Computed values

| crystal | symmetry | functional | remark | result | measured |
|---|---|---|---|---|---|
| CrTe₂ | R3̄m, #166 | DFT (r2SCAN) | the magnetic order is undecided | largest atomic moment 2.98 μB; magnetisation 0.36 T; size of the spin polarisation at Fermi level 30 %; lead of parallel spins over the best other order 3 meV per magnetic atom | CrTe2 (P-3m1): saturation moment per atom 0.7 μB (magnetisation) |
| MnSbF₈ | Cmmm, #65 | r2SCAN+U+rVV10 | - | largest atomic moment 3.18 μB; magnetisation 0.00 T; lead of parallel spins over the best other order -4 meV per magnetic atom | - |